MnWO4 [Cmcm] by WC (remark: not the ground state) → largest spin moment on one atom 4.370 μB [measured: MnWO4 (wolframite, monoclinic P2/c): ordered moment 4.5 μB (for Mn, 9 K, neutron diffraction)]
NiTaO4 [I4_1md, no. 109] by SOGGA → largest spin moment on one atom 0.782 μB
MnPt4Ni5 [P4/m], (110) surface, 8.4 Å film by PBEsol (remark: doubtful: the result may have an error that comes from the set-up or the analysis) → largest spin moment on one atom 3.205 μB
eulytite (bismuth orthosilicate), substitutional tungsten impurity at the bismuth site (WBi), 1 out of 8 by PBEsol (remark: doubtful: the result may have an error that comes from the set-up or the analysis) → largest spin moment on one atom 1.443 μB
CrMoCN [P-3m1, no. 164], (11-20) facet, t_film = 5.5 Å by PBEsol (remark: doubtful: differences from other cells or methods may come from unequal k-meshes, smearings or other settings) → largest spin moment on one atom 0.931 μB
Ca2Mn3O8 [C2/m, no. 12] by r²SCAN (remark: not the ground state) → largest spin moment on one atom 2.668 μB [measured: ordered moment 2.5 μB (for Mn, give or take 0.2, the larger of two Mn sites' moments, at 4 K, by neutron diffraction, on a powder)]
MnPSe4 [C2/m] by HSE06 → largest spin moment on one atom 3.570 μB
KO2Cl [Cmcm, no. 63], substitutional tellurium impurity at the chlorine site (TeCl), 1 out of 8 by r2SCAN+D3(BJ)-ATM (remark: doubtful: the result may have an error that comes from the set-up or the analysis) → largest spin moment on one atom 0.159 μB
CrTe2I [C2/m, no. 12], free-standing 2D crystal, 1L by LDA → largest spin moment on one atom 3.490 μB
KLaIn2Cl6 [R3, no. 146], neutral interstitial hydrogen atom (H_{i}), 30-atom supercell by HSE06 (remark: doubtful) → largest spin moment on one atom 0.121 μB
PbMn2I6 [C2/m, no. 12], free-standing 2D crystal, 1L by HSE12s → largest spin moment on one atom 4.769 μB
Ba3SrFe2O9 [P-3m1, no. 164] by PBEsol (remark: not the ground state) → largest spin moment on one atom 2.170 μB
wolframite-type zinc molybdate, substitutional rhenium impurity at the zinc site (ReZn), 1 out of 4 by HLE16 (remark: doubtful: differences from other cells or methods may come from unequal k-meshes, smearings or other settings) → largest spin moment on one atom 2.128 μB
Ba2CrO3F [P4/nmm, no. 129], (100) facet, t_film = 5.9 Å by HISS → largest spin moment on one atom 2.531 μB
KFeAgF6 [C2, no. 5] by PBEsol → largest spin moment on one atom 3.512 μB
ScZnCrO4 [Imma, no. 74] by optB88-vdW → largest spin moment on one atom 2.686 μB